Computed values

Formula & Symmetry & Method & Result & measured \\
\hline
Ir4Ge3Si & #6 & r²SCAN & elastic constant (C44) 81.8 GPa; elastic constant (C55) 78.7 GPa; elastic constant (C66) 93.7 GPa; elastic constant (C15) -7.0 GPa; elastic constant (C25) -2.0 GPa; elastic constant (C35) 4.5 GPa & - \\
Au3TaSe4 & #215 & r2SCAN+rVV10 & formation energy -0.29 eV/atom & - \\
Mg2CrO4 & #15 & r2SCAN+U & other spins edge below the valence band top 0.91 eV; other spins edge above the conduction band bottom 1.62 eV & - \\
ScAu4In & #65 & r²SCAN & reflectance (450 nm) 57 %; reflectance (550 nm) 56 %; reflectance (633 nm) 52 %; reflectance (650 nm) 52 % & - \\
CuCo3Sn2S8 & #44 & r²SCAN & magnetic moment 0.14 μB/atom & - \\
PtAgAuZn & #99 & r²SCAN & states at the Fermi level per eV per atom of its element (Pt 5d) 0.27; states at the Fermi level per eV per atom of its element (Ag 4d) 0.050; states at the Fermi level per eV per atom of its element (Au 5d) 0.060; states at the Fermi level per eV per atom of its element (Zn 3d) 0.008 & - \\
La2PdAl3 & #194 & r²SCAN & bulk modulus 78 GPa & - \\
HfTiS4 & #10 & r2SCAN+rVV10 & field gradient Vzz (Hf) -4.05 ×10²¹ V/m²; field gradient's asymmetry (Hf) 0.09; quadrupole coupling size (Hf) 330 MHz; highest NQR line (Hf) 70.7 MHz; field gradient Vzz (Ti) -1.28 ×10²¹ V/m²; field gradient's asymmetry (Ti) 0.07 & - \\
Pt3In2Ga2 & C2/m & r²SCAN & electrons per atom (filled shells, Pt 5d) 9.0; band centre from the Fermi level (filled shells, Pt 5d) -3.82 eV; electrons per atom (filled shells, In 5s) 1.1; band centre from the Fermi level (filled shells, In 5s) -5.76 eV; electrons per atom (filled shells, In 5p) 1.9; band centre from the Fermi level (filled shells, In 5p) -4.01 eV & - \\
Li8NpO6 & #148 & r²SCAN & effective density of valence states at 300 K 2.4e+21 per cm³; distance to the next valence band of its spin 0.00 eV; distance to the valence top of the other spin 2.45 eV & - \\
La7Os4C9 & C2/m & r²SCAN & plasma frequency 1.24 eV; rms Fermi velocity 1.85 ×10⁵ m/s; resistivity times mean free path 62.9 ×10⁻¹⁶ Ω m²; lowest plasma frequency 1.11 eV; highest plasma frequency 1.41 eV; resistivity times mean free path along best axis 47.3 ×10⁻¹⁶ Ω m² & - \\
Ti4MnIr & #123 & r²SCAN & electrons per atom (filled shells, Ti 3d) 2.9; band centre from the Fermi level (filled shells, Ti 3d) -1.50 eV; electrons per atom (filled shells, Mn 3d) 5.9; band centre from the Fermi level (filled shells, Mn 3d) -1.83 eV; electrons per atom (filled shells, Ir 5d) 8.0; band centre from the Fermi level (filled shells, Ir 5d) -3.69 eV & - \\
NaCu2CmF8 & #97 & r2SCAN+U & other spins edge below the valence band top 1.19 eV; other spins edge above the conduction band bottom 2.51 eV & - \\
Y2Co2Ag & P4/mbm & r²SCAN & permittivity at 633 nm (ε1) -2.9; permittivity at 633 nm (ε2) 17 & - \\
Li5Mn2CrO8 & #12 & r2SCAN+U & formation energy -2.20 eV/atom & - \\
WPt6Cu5 & #65 & r²SCAN & unscreened plasma energy of free electrons 4.31 eV; least unscreened plasma energy over polarisations 3.87 eV; plasmonic quality −ε1/ε2 at 633 nm 0.18; sunlight absorbed by an opaque piece 35 %; daylight through a 10 nm film 14 %; width of hyperbolic range 0.00 eV & - \\
C2H6MnO6S & #70 & HSE06 & calculated band gap 6.42 eV & - \\
Rb2Li2P2Se6 & C2/m & r2SCAN+rVV10 & electron effective mass 0.54 m_e & - \\
HfW2Fe9 & #166 & r²SCAN & electrons per atom (filled shells, Hf 5d) 3.1; band centre from the Fermi level (filled shells, Hf 5d) -2.64 eV; electrons per atom (filled shells, W 5d) 5.1; band centre from the Fermi level (filled shells, W 5d) -2.60 eV; electrons per atom (filled shells, Fe 3d) 6.8; band centre from the Fermi level (filled shells, Fe 3d) -2.66 eV & - \\
Sr4NiCoFe2O12 & #8 & r2SCAN+U & volume 11.3 Å³/atom & - \\
HfCoIn5 & #123 & r²SCAN & absorption of a small sphere in water (400 to 700 nm) 11 μm²/μm³; absorption of a small sphere in water (700 to 1350 nm) 5.4 μm²/μm³ & - \\
Zr3PdPt2Ga2Al & Amm2 & r²SCAN & permittivity at 633 nm (ε1) 12; permittivity at 633 nm (ε2) 30 & - \\
NaAlSiO4 & P213 & r²SCAN & volume 14.1 Å³/atom & volume = 14.30 Å³/atom (diffraction) \\
Ra6Ru3O12Cl2 & #164 & r²SCAN & magnetic moment 0.00 μB/atom & - \\